compound, space group, case, method, result, experimental value
HfTi2Fe3Al6, "Imm2, no. 44", on the lattice of HfTi2Ru3Al6, PBEsol+DMFT, calculated band gap E_g 0.3 eV, -
Mg5CdPt4Au2, "I4/mmm, no. 139", -, DFT (PBEsol), volume 16 A^3/atom, -
Pt2AgZn, P4/mmm, -, PET-OMat-S (machine-learned potential), elastic stiffness constant C44 63.76 GPa; Hill-averaged Poisson ratio 0.365; longitudinal wave velocity of the polycrystalline aggregate 3.852 km/s; aggregate shear-wave velocity V_S 1.774 km/s; θ_D from elastic constants 238.2 K, -
Nb10MnRe, I4/mmm, -, MS0, volume 17 A^3/atom, -
K4Li4SeSTe2, "I4mm, no. 107", -, PET-OMAD-S (machine-learned potential), volume 26 A^3/atom, -
TaNb2V3Mn6, "Cmmm, no. 65", -, r2SCAN meta-GGA, N(E) within ~0.4 eV of E_F 0.376 states/eV per atom; highest Γ-point phonon frequency of the simulation cell 355.9 1/cm; mixing energy relative to NbVMn2 and TaVMn2 in the P4/mmm structure 0.472 meV per atom, -
RbCrS2, "R3m, no. 160", -, SevenNet-l3i5 (machine-learned potential), volume 22 A^3/atom, -
CaCd2Zn2Se5, "R3m, no. 160", -, HSE06 hybrid DFT, calculated lowest direct band-gap energy E_dir 1.733 eV, -
BeCu2GeSe4, "I-42m, no. 121", -, SOGGA, volume 20 A^3/atom, -
Sr2Ag2PAs, P-6m2, -, HSE06 hybrid DFT, volume 24 A^3/atom, -
monoclinic nickel diphosphide, -, -, PET-OMAD-S (machine-learned potential), volume 14 A^3/atom, volume = 14.50 Å³/atom (diffraction)
TlGaSSe, "P6_3mc, no. 186", +3.6% biaxial strain in the (0001) plane, rVV10, ΔE vs. the undeformed cell 14.21 meV per atom; mean in-plane stress (negative in compression) 2.160 GPa, -